Computed values

zirconium tantalum niobium nitride ZrTaNbN3 [C2/m]
functional: LDA
formation energy: -1.86 eV per atom

BiVSe4 [P3m1]
functional: revPBE
density of states within about 0.2 eV of the Fermi level: 0.776 states/eV per atom
spin polarisation near the Fermi level: 41.53 %
largest spin moment on one atom: 1.294 μB

aluminum gallium nitride Al2GaN3 [P3m1]
functional: SevenNet-l3i5 (machine-learned potential)
volume: 11.0 Å³ per atom

indium scandium aluminum nitride In2ScAlN4 [Cm], [100] axis strained uniaxially by -2%
functional: AM05
volume: 13.7 Å³ per atom

indium telluride InTe [R3m]
functional: LDA
remark: doubtful: the gap is so narrow that the bands may be crossed or inverted
calculated smallest direct gap: 0.095 eV
experiment: InTe (I4/mcm): band gap 0.22 eV (polycrystal, optical absorption)

indium gallium aluminum phosphide InGa3Al2P6 [R3], [1-100] axis strained uniaxially by +0.5%
functional: PBEsol
hole mass (harmonic mean over directions): 0.297 m_e
energy relative to the unstrained cell: 0.178 meV/atom
uniaxial stress, positive in tension: 0.606 GPa

molybdenum rhenium selenide Mo3ReSe8 [Pmm2]
functional: PET-MAD-S 1.6 (machine-learned potential)
remark: doubtful: it includes the strain energy of another functional's geometry
formation energy: -0.61 eV per atom

indium gallium aluminum antimonide InGaAlSb3 [P3m1]
functional: PBEsol
volume: 30.8 Å³ per atom

cesium iron zirconium fluoride CsFeZrF7 [Cmcm]
functional: r²SCAN
magnetic moment: 0.40 μB per atom

WVCN [R3m]
functional: PBE
formation energy: -0.34 eV per atom

tin cadmium sulfide SnCdS2 [P4mm]
functional: rev-vdW-DF2
volume: 24.4 Å³ per atom

cassiterite (SnO2)
functional: LDA
bulk modulus: 207 GPa
experiment: bulk modulus 200 GPa (cassiterite, isothermal)

HfZrSi2O8 [Amm2], at 6 GPa
functional: rev-vdW-DF2
calculated band gap: 2.51 eV

lanthanum scandium aluminum oxide La2ScAlO6 [P4/mmm]
functional: PBEsol
remark: doubtful: it includes the strain energy of another functional's geometry
formation energy: -3.53 eV per atom

ytterbium tin tungsten oxide YbSnWO6 [P4mm]
functional: PBEsol
volume: 13.3 Å³ per atom

HfTiNb2C2N2 [P3m1]
functional: PBE
density of states within about 0.2 eV of the Fermi level: 0.235 states/eV per atom